DFT results

When RhV (P4/mmm) is measured, the volume is 13.58 Å³/atom (diffraction). RhV (space group P2/m) was studied in DFT-HSE06, where its cell volume per atom equals 13.2 Å3/atom.
AsSAt (space group P21/m) was studied in DFT-r2SCAN, where its mean As-site bond distance (CN = 3) equals 2.476 angstrom.
Within DFT-r2SCAN, CuZnSr4O6 (space group C2/m) (remark: without LO-TO splitting) is found to have a highest-frequency Γ mode without LO–TO splitting of 560 cm^-1.
Within DFT-r2SCAN, NaRbS (space group P4/nmm) (+1% uniaxial strain along [001], other dimensions held) is found to have a calculated bandgap of 2.92 eV.
SnInCu (space group R-3m) was studied in PBEsol+D3(BJ), where its near-Fermi-level density of states (DOS, window half-width ≈ 0.2 eV) equals 0.385 states/eV per atom.
Within PET-OMat-S (machine-learned potential), Co5AlTa2 (space group C222) is found to have a cell volume per atom of 12.6 Å3/atom.
AgFr2SbBr2Cl4 (space group I4/mmm) was studied in HISS, where its calculated bandgap equals 2.27 eV.
Within DFT-HSE06, HgMg3Se2Te2 (space group R3m) is found to have a calculated bandgap of 1.23 eV.
RuAsTe (space group P21/c) (+3.6% shear strain between [100] and [010]) was studied in DFT-PBEsol, where its lowest q = 0 optical phonon frequency ν_opt (minus sign if imaginary) equals 95.87 cm^-1.
In experiments on AlCuSe2 (I-42d), the electronic permittivity is 6.3 (298 K, from refractive index squared). In experiments on AlCuSe2 (chalcopyrite, I-42d), the refractive index is 2.6. Within r²SCAN+D4, AlCuSe2 (space group P42/m) is found to have an average electronic part of the relative permittivity of 5.071, a long-wavelength refractive index n∞ averaged over polarisation directions of 2.252 and an optical anisotropy Δn (ne − no) of 0.151.
Within DFT-PBEsol, PbMn4Ba2Ge3 (space group Amm2) is found to have a bulk modulus B0 of 56 GPa.
HfTaS3Se (space group P3m1) (on the lattice of VHfS3Se) was studied in DFT-HSE06, where its near-Fermi-level density of states (DOS, window half-width ≈ 0.2 eV) equals 0.336 states/eV per atom.
ZrHfO4 (space group I-4m2) (+1.5% biaxial strain in the (001) plane) was studied in DFT-HSE06, where its calculated bandgap equals 5.51 eV.
Within PET-OMAD-S (machine-learned potential), Ti2ZrHfN4 (space group Cmmm) is found to have a cell volume per atom of 10.5 Å3/atom.
Within DFT-HSE06, Cd4Se3Te (space group R3m) is found to have a calculated bandgap of 0.90 eV.
NbW2CN2 (space group Imm2) was studied in DFT-r2SCAN, where its cell volume per atom equals 11.2 Å3/atom.
Within DFT-HSE06, AlCu4Mg (space group F-43m) (on the lattice of MgCu4In) is found to have a calculated bandgap of 0.00 eV.
Zn2MgCdTe4 (space group I-4) was studied in PET-OMat-S (machine-learned potential), where its lowest q = 0 optical phonon frequency ν_opt (minus sign if imaginary) equals 47.97 cm^-1, its direction-averaged lattice contribution to the thermal conductivity at 300 K equals 6.425 W m⁻¹ K⁻¹, its in-plane (⊥ c) lattice thermal conductivity at 300 K equals 6.729 W m⁻¹ K⁻¹, its c-axis lattice thermal conductivity at 300 K equals 5.817 W m⁻¹ K⁻¹ and its directionally averaged lattice thermal conductivity at 300 K without isotope scattering equals 6.574 W m⁻¹ K⁻¹.
Within DFT-r2SCAN, BiHgP (space group P3m1) is found to have a near-Fermi-level density of states (DOS, window half-width ≈ 0.2 eV) of 0.228 states/eV per atom.
TaSi (space group Pnma) was studied in rev-vdW-DF2, where its near-Fermi-level density of states (DOS, window half-width ≈ 0.2 eV) equals 0.515 states/eV per atom.
Within DFT-r2SCAN, OsLuSi3 (space group I4mm) is found to have a near-Fermi-level density of states (DOS, window half-width ≈ 0.2 eV) of 0.353 states/eV per atom.
WVSi2C4 (space group P3m1) was studied in r²SCAN+SOC, where its E_f equals 0.00 eV/atom.
Tl2MgSiSe4 (space group I-42m) (+1% biaxial strain in the (001) plane) was studied in DFT-HSE06, where its unit cell dimension a equals 8.231 angstrom, its c equals 6.543 angstrom, its density equals 5.821 g/cm3, its mean nearest-neighbour distance equals 2.577 angstrom, its minimum distance from Se to its nearest neighbors equals 2.293 angstrom and its largest Se–ligand distance in the first coordination shell equals 2.293 angstrom.
MnCo (space group Pm-3m) was studied in DFT-PBEsol, where its E_f equals 0.02 eV/atom.
NaYSSe (space group Cmm2) (on the lattice of YAgSSe) was studied in DFT-HSE06, where its calculated minimum direct band gap equals 2.870 eV.
YO (space group P63/mmc) was studied in DFT-HSE06, where its cell volume per atom equals 13.9 Å3/atom.
Within DFT-r2SCAN, Al2Ti6C (space group P4/mmm) (on the lattice of Ti6Ga2C) is found to have a near-Fermi-level density of states (DOS, window half-width ≈ 0.2 eV) of 0.881 states/eV per atom.
Ag5Pt (space group Cmmm) was studied in DFT-r2SCAN, where its bulk modulus B0 equals 123 GPa.
ReBa2KO6 (space group Fm-3m) was studied in DFT-PBEsol, where its E_f equals -2.25 eV/atom.
NaGeN (space group P63mc) was studied in PET-OMat-S (machine-learned potential), where its cell volume per atom equals 14.7 Å3/atom.
Within rMS-RPBEl, Ga3PSb2 (space group I-4m2) (at 1 GPa) (remark: doubtful: the cell isn't fully relaxed) is found to have a cell volume per atom of 25.8 Å3/atom.
LaCd2Ca (space group Fm-3m) was studied in DFT-r2SCAN (remark: without LO-TO splitting), where its highest-frequency Γ mode without LO–TO splitting equals 159 cm^-1.